According to DFT-LDA, YAgGe₂S₄ [P2/m, no. 10] (remark: without LO-TO splitting) has a highest Γ-point phonon frequency of 299 cm⁻¹.
According to HSE06 hybrid DFT, ordered WGe₀.₅Si₁.₅ [P4/mmm, no. 123] (remark: without LO-TO splitting) has a highest Γ-point phonon frequency of 448 cm⁻¹.
According to SevenNet-0 (machine-learned potential), Ta6O [C2/m] (+2.4% biaxial strain in the (001) plane) (remark: without LO-TO splitting) has a highest Γ-point phonon frequency of 344 cm⁻¹.
At the DFT (PBEsol) level, VNbMoP₃ [R3, no. 146] (-1.6% biaxial strain in the (0001) plane) (remark: without LO-TO splitting) shows a highest Γ-point phonon frequency of 424 cm⁻¹.
At the DFT (PBEsol) level, Ir₄Ni [Immm, no. 71] (remark: without LO-TO splitting) shows a highest Γ-point phonon frequency of 224 cm⁻¹.
At the HSE06 hybrid DFT level, CaCo₃SnGe [P-6m2, no. 187] (remark: without LO-TO splitting) shows a highest Γ-point phonon frequency of 313 cm⁻¹.
According to HSE06 hybrid DFT, Ta₂CO [P3m1, no. 156] (remark: without LO-TO splitting) has a highest Γ-point phonon frequency of 725 cm⁻¹.
As measured, unstrained Mg2Si (Fm-3m) has a highest zone-centre phonon of 266.9 cm⁻¹ (300 K, infrared-active TO mode). According to r2SCAN meta-GGA, β-magnesium silicide (-3.6% uniaxial strain along [001]) (remark: without LO-TO splitting) has a highest Γ-point phonon frequency of 301 cm⁻¹.
At the DFT (PBEsol) level, Zr₃V₂Zn [P4/mmm, no. 123] (remark: not the ground state; doubtful; without LO-TO splitting) shows a highest Γ-point phonon frequency of 221 cm⁻¹.
At the SevenNet-0 (machine-learned potential) level, ordered Mg₀.₇₅Hg₀.₂₅S₀.₅Se₀.₅ [R3m, no. 160] (on the lattice of Cd3HgS2Se2) (remark: without LO-TO splitting) shows a highest Γ-point phonon frequency of 301 cm⁻¹.
At the HSE06 hybrid DFT level, KRhS₂ [P-3m1, no. 164] (remark: without LO-TO splitting) shows a highest Γ-point phonon frequency of 331 cm⁻¹.
According to r2SCAN meta-GGA, Rh₂PdZn₃ [P4/mmm, no. 123] (at 8 GPa) (remark: without LO-TO splitting) has a highest Γ-point phonon frequency of 245 cm⁻¹.
According to SOGGA, CuIn₂SbSe₂ [I-4m2, no. 119] (remark: without LO-TO splitting) has a highest Γ-point phonon frequency of 201 cm⁻¹.
According to r2SCAN meta-GGA, ordered WSi₀.₇₅Ge₁.₂₅ [Imm2, no. 44] (at 10 GPa) (remark: without LO-TO splitting) has a highest Γ-point phonon frequency of 392 cm⁻¹.
Experimentally, unstrained CuGaS2 (chalcopyrite, I-42d) has a highest zone-centre phonon of 372 cm⁻¹ (Raman spectroscopy). According to HSE06 hybrid DFT, chalcopyrite copper gallium sulfide [I-42d, no. 122] (+1.5% biaxial strain in the (001) plane) (remark: without LO-TO splitting) has a highest Γ-point phonon frequency of 357 cm⁻¹.
At the DFT (PBEsol) level, NbPt₂ [Fd-3m, no. 227] (remark: without LO-TO splitting) shows a highest Γ-point phonon frequency of 307 cm⁻¹.
At the HSE06 hybrid DFT level, YNi₄Sn [Cmmm, no. 65] (remark: without LO-TO splitting) shows a highest Γ-point phonon frequency of 310 cm⁻¹.
According to r2SCAN meta-GGA, MnIn [P6/mmm, no. 191] (remark: without LO-TO splitting) has a highest Γ-point phonon frequency of 250 cm⁻¹.
According to DFT (PBEsol), Hf₃SnO₈ [P-43m, no. 215] (remark: without LO-TO splitting) has a highest Γ-point phonon frequency of 713 cm⁻¹.
According to MACE-MPA-0 (machine-learned potential), PdNiSn4 [P4/mmm] (remark: without LO-TO splitting) has a highest Γ-point phonon frequency of 156 cm⁻¹.
At the DFT (PBEsol) level, Mg₃Zn₃S₂Te₃Se [Cm, no. 8] (-2% uniaxial strain along [010]) (remark: without LO-TO splitting) shows a highest Γ-point phonon frequency of 333 cm⁻¹.
According to PET-MAD-S 1.6 (machine-learned potential), Pt3CuAl2 [P3m1] (remark: without LO-TO splitting) has a highest Γ-point phonon frequency of 424 cm⁻¹.
According to HSE06 hybrid DFT, Cs2ZnF5 [P4/mmm] (remark: without LO-TO splitting) has a highest Γ-point phonon frequency of 470 cm⁻¹.
According to r2SCAN meta-GGA, RbNa₂TaSe₄ [I-42m, no. 121] (at 4 GPa) (remark: without LO-TO splitting) has a highest Γ-point phonon frequency of 287 cm⁻¹.